Simulation summary

formula & space group & case & functional & heat of formation [eV per atom] & experiment \\
\hline
Ta$_2$Pt$_3$Se$_4$S$_4$ & Pbam, #55 & - & r2SCAN+rVV10 & -0.81 & - \\
La$_2$CoNi & Amm2, #38 & - & DFT (r2SCAN) & -0.08 & - \\
Pt$_8$AlGe$_6$As & Pm, #6 & - & OFR2 & -0.51 & - \\
PbTeI$_6$ & P-31c, #163 & - & DFT (r2SCAN) & -0.37 & - \\
Gd$_7$Cu$_{16}$TaO$_{32}$ & C2, #5 & - & r2SCAN+U & -1.89 & - \\
CaIrO$_3$ (calcium iridate) & R-3, #148 & - & DFT (r2SCAN) & -1.79 & - \\
V$_5$Se$_8$ & P-1, #2 & - & DFT (PBEsol) & -0.76 & - \\
Sc$_2$AsP & P6$_3$/mmc, #194 & - & DFT (r2SCAN) & -1.60 & - \\
Mg$_2$Nb$_5$Ir$_5$Zn$_3$Sb$_2$ & Imm2, #44 & - & DFT (r2SCAN) & -0.44 & - \\
Mg$_{16}$ThSi$_7$O$_{32}$ & I-42m, #121 & - & r2SCAN0 & -3.11 & - \\
KCo$_2$P$_2$ & I4/mmm, #139 & - & DFT (r2SCAN) & -0.58 & - \\
CsK$_2$Bi$_2$ScO$_6$ & P-3, #147 & - & DFT (r2SCAN) & -1.93 & - \\
ScB$_3$C$_3$ & R-3c, #167 & - & DFT (r2SCAN) & -0.32 & - \\
ErHfN$_2$ & R-3m, #166 & - & DFT (r2SCAN) & -2.05 & - \\
Ir$_{3}$PrB & Cm, no. 8 & - & DFT (PBEsol) & -0.57 & - \\
ZnHfTiO$_5$ & Pmma, #51 & - & DFT (r2SCAN) & -3.02 & - \\
SnTa2O6 & P-1 & - & DFT (r2SCAN) & -2.65 & - \\
MgAuGa & F-43m, #216 & - & DFT (r2SCAN) & -0.43 & - \\
Sr8Zn15PdO24 & Pmm2 & no spin & hybrid DFT (HSE06) & -1.84 & - \\
Ba$_3$CaCu$_5$Ag & P2$_1$/m, #11 & - & DFT (r2SCAN) & -0.04 & - \\
CuNi$_9$O$_{10}$ & P-1, #2 & - & r2SCAN+U & -1.17 & - \\
BaCu$_2$Te$_2$ & Pnma, #62 & - & r2SCAN+rVV10 & -0.87 & - \\
OsSeS & Pmn2$_1$, #31 & - & DFT (r2SCAN) & -0.35 & - \\
SbAsO$_4$ & Pnma, #62 & - & DFT (r2SCAN) & -1.36 & - \\
Mg$_9$In$_2$O$_{12}$ & P-3m1, #164 & - & DFT (r2SCAN) & -2.68 & - \\
ErPt & Pnma, #62 & non-spin-polarized & DFT (r2SCAN) & -1.44 & ErPt (Pnma): formation enthalpy = -237 kJ/mol, or -1.23 eV/atom (powder, direct synthesis calorimetry) \\
SrBePF & P4/nmm, #129 & - & hybrid DFT (HSE06) & -2.04 & - \\
Sm$_3$Au$_3$Sb$_4$ & I-43d, #220 & - & r2SCAN+rVV10 & -1.00 & - \\
RbSc$_4$Zr$_2$B$_{10}$O$_2$ & P-6m2, #187 & - & DFT (r2SCAN) & -1.35 & - \\
TaPd$_{10}$Cu$_4$ & Immm, #71 & - & DFT (r2SCAN) & -0.22 & - \\
ScNi$_4$Zn & F-43m, #216 & - & DFT (r2SCAN) & -0.38 & - \\
NiPSe & Pbca, #61 & - & DFT (r2SCAN) & -0.31 & - \\